Computed values

* CdPbSe₄Sn₂ in P2/m, +0.75% strain applied along the [100] axis: DFT (r2SCAN) (remark: without LO-TO splitting) highest optical phonon frequency at Γ 153 cm^-1
* HfSe in P6̄m2, in the unit cell of TiSe: DFT (r2SCAN) (remark: without LO-TO splitting) highest optical phonon frequency at Γ 277 cm^-1
* Hf₂PtSSe₅ in P3m1, external pressure of 4 GPa: rVV10 (remark: without LO-TO splitting) highest optical phonon frequency at Γ 313 cm^-1
* Au₂Pt₃ in P3̄m1, biaxially strained by +1% in the (112̄0) plane: PET-OMAD-S (machine-learned potential) (remark: without LO-TO splitting) highest optical phonon frequency at Γ 157 cm^-1
* In₂NTi₆ in P3̄m1: PET-OMat-S (machine-learned potential) (remark: without LO-TO splitting) highest optical phonon frequency at Γ 547 cm^-1
* InNbO₄ in F4̄3m: r2SCAN+D3(BJ)-ATM (remark: without LO-TO splitting) highest optical phonon frequency at Γ 992 cm^-1; vs observed: InNbO4 (P2/c): highest zone-centre phonon 817 cm⁻¹ (powder, Raman spectroscopy)
* CdMg₃Te₄ in Pmm2: DFT (PBEsol) (remark: without LO-TO splitting) highest optical phonon frequency at Γ 272 cm^-1
* Cu2Ge3S2Se3 in R3m, at 0.5 GPa: DFT (r2SCAN) (remark: without LO-TO splitting) highest optical phonon frequency at Γ 244 cm^-1
* AgAu₃Ti₂ in P4mm: DFT (PBEsol) (remark: without LO-TO splitting) highest optical phonon frequency at Γ 259 cm^-1
* As₃BGaIn in Cm: PET-MAD-S 1.6 (machine-learned potential) (remark: without LO-TO splitting) highest optical phonon frequency at Γ 592 cm^-1
* HgMg₄S₂Se₃ in R3m: DFT (PBEsol) (remark: without LO-TO splitting) highest optical phonon frequency at Γ 377 cm^-1
* SrAl2GaSi in I4mm: DFT (PBEsol) (remark: without LO-TO splitting) highest optical phonon frequency at Γ 326 cm^-1
* TiPd4 in I4/m: PET-MAD-S 1.6 (machine-learned potential) (remark: without LO-TO splitting) highest optical phonon frequency at Γ 197 cm^-1
* CsF₆KZr in P312: r2SCAN+D3(BJ) (remark: without LO-TO splitting) highest optical phonon frequency at Γ 570 cm^-1
* Hf₄PZn in I422: DFT (PBEsol) (remark: without LO-TO splitting) highest optical phonon frequency at Γ 288 cm^-1
* Au3Ga2B in Pmm2: PET-OMat-S (machine-learned potential) (remark: without LO-TO splitting) highest optical phonon frequency at Γ 384 cm^-1
* Al₂As₃Ga₄P₃ in P4̄m2, +1.5% strain applied along the [100] axis: DFT (r2SCAN) (remark: without LO-TO splitting) highest optical phonon frequency at Γ 436 cm^-1
* Mg₂NbO₆Sc in R3: DFT (r2SCAN) (remark: without LO-TO splitting) highest optical phonon frequency at Γ 773 cm^-1
* Ru₂SiTa in P4/mmm: DFT (PBEsol) (remark: without LO-TO splitting) highest optical phonon frequency at Γ 362 cm^-1
* Ca₂IP in P3̄m1: DFT (PBEsol) (remark: without LO-TO splitting) highest optical phonon frequency at Γ 266 cm^-1
* RbCsI2O6 in Pm: DFT (PBEsol) (remark: without LO-TO splitting) highest optical phonon frequency at Γ 765 cm^-1
* CdGeLi₂Se₂Te₂ in Fmm2: MACE-MPA-0 (machine-learned potential) (remark: without LO-TO splitting) highest optical phonon frequency at Γ 335 cm^-1
* HgMgS₄Zn₂ in P3m1: DFT (r2SCAN) (remark: without LO-TO splitting) highest optical phonon frequency at Γ 380 cm^-1
* AlMo in Fd3̄m: HSE12 (remark: without LO-TO splitting) highest optical phonon frequency at Γ 370 cm^-1
* AgCu₂Sn₄ in R3̄m: SevenNet-0 (machine-learned potential) (remark: without LO-TO splitting) highest optical phonon frequency at Γ 165 cm^-1
* AlCTi₃ in Pm3̄m: WC (remark: without LO-TO splitting) highest optical phonon frequency at Γ 714 cm^-1
* ZnCd5S4Se2 in Cm: PET-OMat-S (machine-learned potential) (remark: without LO-TO splitting) highest optical phonon frequency at Γ 280 cm^-1
* CsKS in F4̄3m: DFT (PBEsol) (remark: without LO-TO splitting) highest optical phonon frequency at Γ 146 cm^-1
* BaP₂Rh₂ in I4/mmm: hybrid DFT (HSE06) (remark: without LO-TO splitting) highest optical phonon frequency at Γ 403 cm^-1
* RhVZr₂ in P4/mmm: optPBE-vdW (remark: without LO-TO splitting) highest optical phonon frequency at Γ 235 cm^-1
* Al₃AsP₂ in P3m1, +1.5% strain applied along the [11̄00] axis: DFT (PBEsol) (remark: without LO-TO splitting) highest optical phonon frequency at Γ 432 cm^-1
* GdIr2Ga2 in I4/mmm, -1% uniaxial strain along [001]: hybrid DFT (HSE06) (remark: without LO-TO splitting) highest optical phonon frequency at Γ 265 cm^-1